DFT results

| compound | space group | system | experiment | method | remark | result |
|---|---|---|---|---|---|---|
| Hf3Zr3VBi2 | P31m | neutral Zr vacancy, 27-atom cell | - | DFT (r2SCAN) | - | average nearest-neighbor outward relaxation at the defect site -0.030 Å; maximum displacement of a host atom from its unrelaxed position 0.279 Å |
| Hf5Sn4 | P63/mcm | Bi substituting for Sn (8-fold site), 1 in 16 | - | DFT (r2SCAN) | - | unit cell dimension a 8.734 Å; cell parameter along the c axis 5.912 Å; average distance from the dopant site to its 8 nearest neighbors 2.929 Å; relative change in volume per atom 0.579 % |
| GaRuScZr (110) surface | P4mm, tetragonal | film thickness 11.5 Å | - | DFT-PBEsol | - | N(E) within ~0.2 eV of EF 0.650 states/eV per atom |
| MgCd4O5 | I4/m | (001) surface, 4.6 Å film | - | r2SCAN+D3(BJ) | - | valence band maximum below the vacuum level 5.03 eV |
| Cu2Sb2Se5 | - | neutral Se vacancy (next to 2 Cu) in a sheet, 36-atom cell, from the pure elements | - | vdW-DF | doubtful: it includes the strain energy of another functional's geometry | defect formation enthalpy ΔHf 0.43 eV |
| CsCuSe4 | P2_12_12_1, orthorhombic | neutral Se vacancy defect (next to 2 Cu and 1 Se), 48-atom simulation cell, with respect to the elemental phases | - | hybrid DFT (HSE06) | doubtful: it includes the strain energy of another functional's geometry | defect formation enthalpy ΔHf 0.74 eV |
| Ag3SeF2 | Immm | (010) surface, 7.7 Å film | - | r2SCAN+SOC | - | N(E) within ~0.2 eV of EF 0.240 states/eV per atom |
| Cu2RuY8 | C2/m, monoclinic | - | - | MACE-MPA-0 (machine-learned potential) | - | wavenumber of the lowest-lying optical phonon at the Brillouin zone centre (negative if imaginary) 41.97 cm⁻¹ |
| AgAuCs2Te2 (11-20) surface | P-6m2, hexagonal | film thickness 9.5 Å | - | HSE12 | - | computed lowest direct bandgap 2.814 eV |
| CaIn5Pd | P4/mmm, tetragonal | neutral N interstitial defect, 28-atom simulation cell, with respect to the elemental phases | - | vdW-DF2 | doubtful: it includes the strain energy of another functional's geometry | defect formation enthalpy ΔHf 0.83 eV |
| CdSeTe3Zn3 | R3m, rhombohedral | Te-site Bi (site 3 of 3), 1 in every 12 substituted | - | DFT-PBEsol | doubtful: the moment doesn't fit the electron count, so bands are partly filled on this k-mesh | M_tot per cell 0.556 μB; maximum atom-resolved spin moment 0.107 μB |
| CoRuSi2Ti2 (100) surface | Pmn2_1, orthorhombic | film thickness 3.8 Å | - | PET-OMat-S (machine-learned potential) | - | specific surface energy 2.20 J m⁻² |
| C2SeTeZr4 | P-6m2, hexagonal | Zr-site Hf (site 1 of 2), 1 in every 16 substituted | - | DFT (r2SCAN) | - | unit cell dimension a 3.518 Å; cell parameter along the c axis 12.93 Å; average distance from the dopant site to its 3 nearest neighbors 2.311 Å; relative change in volume per atom -0.243 % |
| IrNi2Ru4 | P3m1, trigonal | Ni-site Mn (site 4 of 4), doped with 25% manganese | - | LDA (VWN) | - | N(E) within ~0.4 eV of EF 1.018 states/eV per atom |
| AsCaIn (110) surface | P4/nmm, tetragonal | film thickness 11.7 Å | - | HSE12 | doubtful: it includes the strain energy of another functional's geometry | specific surface energy 0.39 J m⁻² |
| Ru2Si2Yb | I4/mmm, tetragonal | neutral Si vacancy defect, 25-atom host supercell | - | DFT (r2SCAN) | doubtful: the average over energy may be far from the value at the Fermi level itself, and can even change the other way | N(E) within ~0.4 eV of EF 3.028 states/eV per atom |
| CGa6Nb10 | P-31m, trigonal | - | - | HISS | - | N(E) within ~0.4 eV of EF 0.412 states/eV per atom |
| AlCoPdSc | F-43m, cubic | neutral Co-on-Al antisite, 32-atom host supercell | - | DFT-PBEsol | - | N(E) within ~0.4 eV of EF 0.724 states/eV per atom; spin polarisation of the electronic states near the Fermi level -10.29 %; M_tot per cell 4.813 μB; maximum atom-resolved spin moment 1.601 μB |
| Ge12Pt4Sr | Im-3, cubic | Ge-site Ga, 1 in every 24 substituted | - | PET-MAD-S 1.6 (machine-learned potential) | - | energy of substitution -0.10 eV |
| Au5Ni | - | (100)-oriented film, ~13 Å slab cut parallel to {100} of the tetragonal parent structure, with Zn occupying the outermost Au sites | - | HSEsol+SOC | - | work function 4.08 eV |
| V2GaC | R3m | (11-20) surface, 4.3 Å film | - | DFT-PBEsol | - | N(E) within ~0.2 eV of EF 0.409 states/eV per atom |
| EuPtGe3 | I4mm | - | - | PBEsol+SOC | - | maximum atom-resolved spin moment 6.470 μB; magnitude of the largest atomic orbital magnetic moment 0.320 μB |
| K2Ag2GeSe4 | Fddd | - | a = 6.613, b = 13.776, c = 21.822 Å (on the paper's own axes); K2Ag2GeSe4 (orthorhombic): density 4.56 g/cm³ (X-ray density) | hybrid DFT (HSE06) | - | unit cell dimension a 6.687 Å; b lattice parameter 14.10 Å; cell parameter along the c axis 22.00 Å; mass density 4.370 g/cm3; mean nearest-neighbour distance 2.629 Å; closest atom–atom distance 2.370 Å |
| Al5S8 (001) surface | F-43m, cubic | film thickness 4.9 Å | - | r2SCAN+D3(BJ)-ATM | - | specific surface energy 0.28 J m⁻² |